Simulation summary

Task: estimate the optB88-vdW result for K3 Lu3 S2 Se4 (space group #12) (remark: doubtful: it includes the strain energy of another functional's geometry).
Answer: ΔE_f -1.9 eV/atom

Task: estimate the r2SCAN meta-GGA result for β-Ag2CdI4 (space group #121).
Answer: unit-cell parameter a 6.516 Å, cell parameter along the c axis 12.71 Å, density 5.143 g cm⁻³, mean NN distance 2.829 Å, shortest Ag–neighbor distance in the first coordination shell 2.846 Å and d_max from Ag to its first coordination shell 2.846 Å

Q: What does DFT-LDA give for Cl1 H2 Hg1 N1 (space group #51) (-0.5% [010] uniaxial strain) (remark: without LO-TO splitting)?
A: The highest phonon wavenumber at q = 0 (without LO–TO splitting) is 3118 cm⁻¹.

Task: estimate the HSE06 hybrid DFT result for I3 Rb2 Tl1 (space group #71).
Answer: calculated smallest valence-to-conduction band gap at the same k-point 4.221 eV

Task: estimate the DFT (PBEsol) result for ordered In0.75Al0.25P (space group #160) (shear strain of +2.25% between the [11-20] and [0001] directions).
Answer: calculated bandgap energy 1.0 eV
In the lab, In0.75Al0.25P (alloy, P63mc) shows a band gap of 2.05 eV (nanostructure, 300 K, cathodoluminescence).

Task: estimate the DFT (PBEsol) result for Ag2 Si1 Te4 Zn1 (space group #121) (remark: without LO-TO splitting).
Answer: highest phonon wavenumber at q = 0 (without LO–TO splitting) 339 cm⁻¹

Task: estimate the BLYP result for PtBiTe (space group Pmn21).
Answer: electronic density of states near the Fermi level (within about 0.2 eV) 0.555 states/eV per atom

Task: estimate the DFT (PBEsol) result for ErIrSi3 (space group I4mm).
Answer: density 8.816 g cm⁻³, mean NN distance 2.469 Å, unit-cell parameter a 4.131 Å, cell parameter along the c axis 9.795 Å and mean distance d_avg of the 17 nearest atoms from the Er site 3.194 Å

Q: What does r2SCAN+rVV10 give for F6 Fr1 Os1 (space group #166) (remark: doubtful)?
A: The hole effective mass m_h* harmonically averaged over directions is 9.282 m₀.

Q: What does r2SCAN meta-GGA give for ordered In0.5Al0.5P0.5Sb0.5 (space group #17)?
A: The V/N is 27 Å³ per atom.

Q: What does DFT (PBEsol) give for O1 Zr3 (space group #167)?
A: The V/N is 17 Å³ per atom.
In experiments on it, the volume is 17.83 Å³/atom (diffraction).

Task: estimate the SevenNet-0 (machine-learned potential) result for SrIr2As2 (space group I4/mmm).
Answer: ΔE_f -0.6 eV/atom